DFT results

With DFT-HSE06, we obtain for LuMoO4 in I4_1/amd a net magnetic moment of 0.17 μB per atom. With BEEF-vdW, we obtain for VCrPt6 in P4/mmm ((001) in-plane biaxial strain of -0.75%) a net magnetic moment of 0.50 μB per atom. With MGGAC, we obtain for EuAgSeF in P4/nmm a net magnetic moment of 1.75 μB per atom. Calculations on CoNi2Cd in P4/mmm with DFT (LDA) yield a net magnetic moment of 0.64 μB per atom. As measured, MnCoGe (orthorhombic TiNiSi-type, Pnma) has a saturation moment per atom of 1.287 μB (literature measurement). With LDA (VWN), we obtain for MnCoGe in P-62m a net magnetic moment of 1.23 μB per atom. Calculations on Mn3Sn in Fm-3m (under uniaxial strain of -4.5% in the [001] direction, other dimensions fixed) with OFR2 (remark: not the ground state) yield a net magnetic moment of 1.73 μB per atom. Calculations on NpPd2Si2 in I4/mmm with DFT-PBEsol yield a net magnetic moment of 0.00 μB per atom. With MN15-L, we obtain for VAg3 in P6_3/mmc a net magnetic moment of 0.00 μB per atom. With DFT-r2SCAN, we obtain for Pd2Pt2Ni7 in C2/m (with the lattice vectors of Co2Pt2Ni7) a net magnetic moment of 0.62 μB per atom. With DFT-r2SCAN, we obtain for AmBr2 in P2_1/c a net magnetic moment of 2.33 μB per atom. With DFT-HSE06, we obtain for La3CeCu2O8 in Amm2 (under 2 GPa pressure) a net magnetic moment of 0.01 μB per atom. Calculations on Ru2Ag2Co in R3m (↑↑↓ spin order) with DFT-r2SCAN yield a net magnetic moment of 0.12 μB per atom. Calculations on SnV2S6 in C2/m (spins alternating (010) planes) with OFR2 yield a net magnetic moment of 0.00 μB per atom. Calculations on NpS in Fm-3m with PBEsol+SOC yield a net magnetic moment of 1.49 μB per atom. With DFT-r2SCAN, we obtain for Mn3Pd4In in I4/mmm (at 2 GPa) (remark: not the ground state) a net magnetic moment of 1.71 μB per atom. Experimentally, Ca2FeMoO6 (P21/c) has a net moment of 0.36 μB/atom (give or take 0.1, with Fe on 4% of the Mo sites, at 5 K, by SQUID magnetometry, on a polycrystal). Calculations on Ca2FeMoO6 in Fm-3m with DFT-PBEsol yield a net magnetic moment of 0.40 μB per atom. With r2SCAN+D3(BJ), we obtain for RuCl2F6 in R-3 a net magnetic moment of 0.22 μB per atom. When BiFeO3 (perovskite) is measured, the saturation moment per atom is 0.01 μB (in a saturating field, 5 K, weak ferromagnetism of canted antiferromagnet, epitaxial film, SQUID magnetometry). Calculations on rhombohedral BiFeO3 with DFT (LDA) yield a net magnetic moment of 0.00 μB per atom. Calculations on Ta2RuCo in P4/mmm (at 4 GPa) with WC yield a net magnetic moment of 0.00 μB per atom. Calculations on Li2BaCrO4 in I-42m (↑↓↑↓ spin order) with DFT (LDA) yield a net magnetic moment of 0.00 μB per atom. With PBEsol+SOC, we obtain for CoAl6 in R-3m a net magnetic moment of 0.07 μB per atom. Calculations on CoNiAl in P3m1 with MS-B86bl yield a net magnetic moment of 0.73 μB per atom. Calculations on Mn2AlZn in P4/mmm with WC yield a net magnetic moment of 1.34 μB per atom. Calculations on Fe3Ni5 in R-3m ((0001) in-plane biaxial strain of +0.8%) with DFT-PBEsol yield a net magnetic moment of 1.34 μB per atom.